DFT results

crystal & space group & system & method & remark & result & experiment \\
\hline
CaZr(PO4)2 & Pnma & - & r2SCAN meta-GGA & - & shear modulus 45 GPa; Young's modulus 114 GPa & - \\
RhAsSe & Pca2$_1$, #29 & - & r²SCAN+rVV10 & - & magnetic moment 0.00 μB per atom & - \\
Co$_3$Be$_2$Al & P$\bar{3}$m1, #164 & - & r2SCAN meta-GGA & - & shear modulus 132 GPa; Young's modulus 325 GPa & - \\
Rb4Y2ZnHfO8 & Cmce & - & r²SCAN+rVV10 & - & formation energy -2.69 eV per atom & - \\
Ti$_3$VRe$_2$O & Fd$\bar{3}$m, #227 & - & r2SCAN meta-GGA & - & formation energy -1.05 eV per atom & - \\
V$_2$W$_4$B$_2$C$_5$(10$\bar{1}$6) slab & P$\bar{6}$m2, #187 & - & r2SCAN meta-GGA & - & surface energy 3.34 J/m² & - \\
ZrNb$_2$C$_3$ & Immm, #71 & - & RPBE & - & adsorption energy of N by RPBE 0.13 eV & - \\
HgTiO$_3$ & C2/m, #12 & - & HSEsol & - & calculated least direct gap 3.51 eV; calculated band gap with spin-orbit coupling 3.52 eV; density 7.68 g/cm³ & - \\
YAG (Y3Al5O12) & Ia-3d & - & G0W0@r²SCAN, before the exciton & - & calculated band gap by G0W0, before the exciton 7.42 eV & - \\
NaWSiBP4 & R3m & - & r2SCAN meta-GGA & - & volume 16.4 Å³ per atom & - \\
GaAlSe$_3$ & Cm, #8 & - & r2SCAN meta-GGA & - & formation energy -0.84 eV per atom & - \\
Zr$_4$Pt$_2$C$_3$ & P$\bar{3}$m1, #164 & - & r2SCAN meta-GGA & - & shear modulus 81 GPa; Young's modulus 212 GPa & - \\
Mn4CoBi4 & C2/m & - & r2SCAN meta-GGA & - & formation energy 0.01 eV per atom & - \\
ZnBeSe$_2$ & Pna2$_1$, #33 & - & HSE06 hybrid DFT & - & formation energy -0.89 eV per atom & - \\
Pb2(BF4)F3 & R-3m & (12-32) surface & r²SCAN+rVV10 & perhaps lowered by a distortion & surface energy 0.13 J/m² & - \\
Pd$_2$AuHg & P4/mmm, #123 & - & r2SCAN meta-GGA & - & formation energy -0.20 eV per atom & - \\
Rb3Sc3Po2Se4 & C2/m & - & r2SCAN meta-GGA & - & magnetic moment 0.00 μB per atom & - \\
LuTa$_2$C$_3$ & Immm, #71 & - & r2SCAN meta-GGA & - & density 13.34 g/cm³; energy above competing phases 8 meV/atom; cohesive energy 7.91 eV/atom; states at Fermi level 0.25 per eV per atom & - \\
Ni$_3$Ga$_3$Al(110) slab & Ia$\bar{3}$d, #230 & - & r2SCAN meta-GGA & on the Ni3Ga2Al2 side of (110), next to Al and Ni & energy of H2's fragments side by side in r2SCAN -0.74 eV & - \\
La$_2$Mo$_3$O$_{12}$(010) slab & C2/c, #15 & - & r2SCAN meta-GGA & - & surface energy 0.48 J/m² & - \\
Hg$_2$Co$_{12}$Si$_{16}$O$_{41}$Cl$_8$ & Cm, #8 & - & r²SCAN+U+rVV10 & - & calculated band gap 1.95 eV & - \\
Mn$_8$Pt$_7$Be & I4/mmm, #139 & - & r2SCAN meta-GGA & - & density 13.08 g/cm³; energy above competing phases 58 meV/atom; cohesive energy 4.98 eV/atom; states at Fermi level 0.31 per eV per atom & - \\
PdS$_2$ & P2$_1$/c, #14 & - & r²SCAN+rVV10 & - & calculated band gap 0.68 eV & PdS2 (Pbca): band gap 0.7 eV \\
PbLu$_6$Bi$_9$Te$_{24}$ & R3m, #160 & - & r2SCAN meta-GGA & - & volume 35.6 Å³ per atom & - \\
NbF$_4$(001) slab & I4/mmm, #139 & - & the study of adsorption in HSE06 (starting from r²SCAN+rVV10's structures) & - & adsorption energy of CO by HSE06 0.03 eV & - \\
La$_4$GaTe$_3$ & P2/c, #13 & - & r²SCAN+rVV10 & - & density 6.25 g/cm³; energy above competing phases 9 meV/atom; cohesive energy 4.99 eV/atom; states at Fermi level 0.38 per eV per atom & - \\
Tl$_3$NbS$_4$(331) slab & Fdd2, #43 & - & r²SCAN+rVV10 & perhaps lowered by a distortion & surface energy 0.30 J/m² & - \\
CsNb$_{18}$V$_{12}$Mo$_2$Cr$_{15}$Si$_8$Te$_2$ & P$\bar{6}$m2, #187 & - & r2SCAN meta-GGA & - & calculated band gap 0.00 eV & - \\
Co2IrPd6Pt & P4/nmm & - & r2SCAN meta-GGA & - & formation energy -0.02 eV per atom & - \\
BaGeAs$_2$(100) slab & I$\bar{4}$2d, #122 & - & r2SCAN meta-GGA & - & surface energy 0.60 J/m² & - \\
MgPt3 & Pm-3m & (111) surface & r2SCAN meta-GGA & on (111), nearest to Mg and Pt & barrier to splitting gaseous H2O in r2SCAN 0.08 eV; barrier to splitting adsorbed H2O in r2SCAN 0.80 eV; transition-state energy for splitting H2O in r2SCAN 0.08 eV; energy of H2O's fragments side by side in r2SCAN -0.56 eV & - \\
K$_2$Zr$_4$O$_3$N$_3$ & P$\bar{3}$m1, #164 & - & r2SCAN meta-GGA & - & volume 13.7 Å³ per atom & - \\